1. Ta3AlC2 (P63/mmc), Sc substituting for Ta (3-fold site), 1 in 24: r2SCAN meta-GGA lattice constant a 3.101 Å, lattice constant c 19.14 Å, mean distance from the doped site to its 3 nearest neighbours 2.225 Å, change in volume per atom 0.587 %
2. B20 ruthenium monosilicide, Br substituting for Ru, 1 out of 16: r2SCAN meta-GGA lattice constant a 4.731 Å, mean distance from the doped site to its 13 nearest neighbours 2.825 Å, change in volume per atom 1.656 %
3. W2Cr, thin (101)-oriented layer, t_film ≈ 12 Å, surface ∥ parent {310}_cubic: DFT (PBEsol) lattice constant a 3.057 Å, lattice constant b 9.650 Å, mean distance to the nearest neighbour 2.539 Å, height between the outermost atoms 10.32 Å
4. Heusler TaCo2Al, La substituting for Ta, 1 out of 8: r2SCAN meta-GGA lattice constant a 5.983 Å, mean distance from the doped site to its 8 nearest neighbours 2.739 Å, change in volume per atom 3.179 %
5. zinc orthogermanate (I4_1/amd, No. 141): r2SCAN meta-GGA lattice constant a 5.899 Å, lattice constant c 8.352 Å
6. Cu5Ge (R32, No. 155), Zn substituting for Ge, 1 out of 4: r2SCAN meta-GGA lattice constant a 4.447 Å, lattice constant c 12.59 Å, mean distance from the doped site to its 12 nearest neighbours 2.561 Å, change in volume per atom -0.512 %
7. CsCu3O2 (P-3m1, No. 164): r2SCAN meta-GGA lattice constant a 5.105 Å, lattice constant c 5.591 Å [lab value: a = 5.25, c = 5.442 Å (diffraction)]
8. CuBC4N4 (P-43m), Ga substituting for C, 1 in 16: r2SCAN meta-GGA lattice constant a 5.438 Å, mean distance from the doped site to its nearest neighbour 1.739 Å, change in volume per atom 2.747 %
9. InTe, sheet: r2SCAN meta-GGA lattice constant a 4.346 Å, height between the outermost atoms 5.520 Å
10. Ti2Ru (I4/mmm, No. 139), Mo substituting for Ti, 1 out of 18: r2SCAN meta-GGA lattice constant a 3.073 Å, lattice constant c 9.604 Å, mean distance from the doped site to its 14 nearest neighbours 2.879 Å, change in volume per atom -0.340 %
11. B19 TiPd (Pmma), Cu substituting for Pd, 1 in 16: r2SCAN meta-GGA lattice constant a 4.566 Å, lattice constant b 2.765 Å, lattice constant c 4.864 Å, mean distance from the doped site to its 12 nearest neighbours 2.764 Å, change in volume per atom -0.543 %
12. InGa2P3 (P3m1, No. 156), Si substituting for Ga (site 3 of 4), 1 out of 12: r2SCAN meta-GGA lattice constant a 3.965 Å, lattice constant c 19.38 Å, mean distance from the doped site to its 4 nearest neighbours 2.300 Å, change in volume per atom 0.017 %
13. In5AlP6 (Pmm2): r2SCAN meta-GGA lattice constant a 4.121 Å, lattice constant b 12.38 Å, lattice constant c 5.822 Å
14. AgAlSnSe4 (I-4, No. 82), I substituting for Se, 1 out of 20: HSE06 hybrid DFT lattice constant a 6.060 Å, lattice constant c 10.88 Å, mean distance from the doped site to its 3 nearest neighbours 2.913 Å, change in volume per atom 2.851 %
15. Ga3N2As (P3m1): r2SCAN meta-GGA lattice constant a 3.440 Å, lattice constant c 17.17 Å
16. Ti3Ag2 (I4/mmm, No. 139): r2SCAN meta-GGA lattice constant a 3.193 Å, lattice constant c 16.61 Å
17. Cu2ZnSiSe4 (Pmn21): HSE06 hybrid DFT lattice constant a 7.777 Å, lattice constant b 6.832 Å, lattice constant c 6.483 Å [lab value: a = 7.83, b = 6.737, c = 6.449 Å (295 K, X-ray powder diffraction, on the paper's own axes)]
18. TiIr4Zn2Ga (P4/mmm, No. 123), Mg substituting for Ti, 1 out of 4: r2SCAN meta-GGA lattice constant a 4.270 Å, lattice constant c 6.066 Å, mean distance from the doped site to its 8 nearest neighbours 2.665 Å, change in volume per atom 0.041 %
19. YCu4 (I4/mmm, No. 139), Lu substituting for Y, doped with 25% lutetium: r2SCAN meta-GGA lattice constant a 5.807 Å, lattice constant c 4.469 Å, mean distance from the doped site to its 16 nearest neighbours 2.960 Å, change in volume per atom -0.975 %
20. MgPtSi (Pnma), Sb substituting for Si, 1 in 16: r2SCAN meta-GGA lattice constant a 6.580 Å, lattice constant b 4.122 Å, lattice constant c 7.215 Å, mean distance from the doped site to its 4 nearest neighbours 2.722 Å, change in volume per atom 1.901 %
21. CsPdF6 (R-3m): r2SCAN meta-GGA lattice constant a 7.940 Å, lattice constant c 7.871 Å
22. Fr2ZnSe2 (Ibam, No. 72), Al substituting for Zn, 1 out of 6: r2SCAN meta-GGA lattice constant a 7.789 Å, lattice constant b 14.84 Å, lattice constant c 6.736 Å, mean distance from the doped site to its 4 nearest neighbours 2.426 Å, change in volume per atom 3.185 %
23. L21 ZrCo2Al: DFT (PBEsol) lattice constant a 5.997 Å, density 7.271 g/cm³, mean distance to the nearest neighbour 2.597 Å, shortest distance between two atoms 2.597 Å [lab value: a = 6.078 Å]
24. Pt2Si3 (P63/mmc), Ge substituting for Pt, 1 in 12: r2SCAN meta-GGA lattice constant a 3.943 Å, lattice constant c 11.97 Å, mean distance from the doped site to its 8 nearest neighbours 2.671 Å, change in volume per atom 1.360 %